First-principles data

| formula | space group | case | method | result | lab value |
|---|---|---|---|---|---|
| tetragonal Au₈O₃S | P-42m, No. 111 | - | DFT-PBEsol | lattice constant a 4.781 Å; lattice constant c 9.784 Å; density 12.30 g/cm³; mean distance to the nearest neighbour 2.057 Å; shortest distance from S to its first shell of neighbours 2.223 Å; longest distance from S to its first shell of neighbours 2.223 Å | - |
| trigonal GaIn₅N₆ | P31m, No. 157 | - | DFT (r2SCAN) | lattice constant a 6.038 Å; lattice constant c 5.626 Å; density 6.805 g/cm³; mean distance to the nearest neighbour 2.070 Å | - |
| Al4B3P7 | Cm | - | DFT-PBE | lattice constant a 15.92 Å; lattice constant b 3.553 Å; lattice constant c 8.857 Å; density 2.563 g/cm³; mean distance to the nearest neighbour 2.115 Å; β of the conventional cell 112.5 ° | - |
| orthorhombic FeNi₃ | Pmmn, No. 59 | - | DFT-PBEsol | lattice constant a 3.996 Å; lattice constant b 4.937 Å; lattice constant c 4.285 Å; density 9.110 g/cm³; mean distance to the nearest neighbour 2.450 Å; shortest distance from Fe to its first shell of neighbours 2.458 Å | - |
| tetragonal BiCo₂Ho₅ | I4/mcm, No. 140 | - | DFT-PBE | lattice constant a 7.539 Å; lattice constant c 13.88 Å | - |
| rhombohedral GeSb₂Se₄ | R-3m, No. 166 | (0001) biaxial strain, ε = +1.5% | DFT-PBEsol | lattice constant a 3.913 Å; lattice constant c 37.36 Å; density 6.354 g/cm³; mean distance to the nearest neighbour 2.762 Å; shortest distance from Sb to its first shell of neighbours 2.806 Å; longest distance from Sb to its first shell of neighbours 2.806 Å | - |
| aragonite-type lead(II) carbonate | - | - | DFT-PBEsol | lattice constant a 6.061 Å; lattice constant b 5.164 Å; lattice constant c 8.495 Å; density 6.674 g/cm³; mean distance to the nearest neighbour 1.553 Å | a = 6.141, b = 5.179, c = 8.492 Å (diffraction, on the paper's own axes), density 6.55 g/cm³ (cerussite) |
| monoclinic HfSSe | P2₁/m, No. 11 | - | PBE+D3(BJ) | lattice constant a 5.976 Å; lattice constant b 3.656 Å; lattice constant c 6.327 Å; density 6.956 g/cm³; mean distance to the nearest neighbour 2.573 Å; β of the conventional cell 90.76 ° | - |
| tetragonal AgNb | P4/nmm, No. 129 | (001) biaxial strain, ε = +1% | DFT (r2SCAN) | lattice constant a 3.456 Å; lattice constant c 6.057 Å; density 9.216 g/cm³; mean distance to the nearest neighbour 2.802 Å; shortest distance from Ag to its first shell of neighbours 2.819 Å; longest distance from Ag to its first shell of neighbours 3.456 Å | - |
| orthorhombic Ni₂FeMn | Pmmm, No. 47 | - | DFT-PBEsol | lattice constant a 2.477 Å; lattice constant b 3.534 Å; lattice constant c 4.949 Å; density 8.745 g/cm³; mean distance to the nearest neighbour 2.458 Å; shortest distance from Fe to its first shell of neighbours 2.475 Å | - |
| monoclinic Sn₄S₅Se₂Te | Cm, No. 8 | - | DFT-PBEsol | lattice constant a 12.90 Å; lattice constant b 7.534 Å; lattice constant c 7.503 Å; density 5.061 g/cm³; mean distance to the nearest neighbour 2.627 Å; β of the conventional cell 124.1 ° | - |
| BaCr2Ta2O9 | Cmc21 | - | PBE+U | lattice constant a 24.48 Å; lattice constant b 5.607 Å; lattice constant c 5.575 Å | - |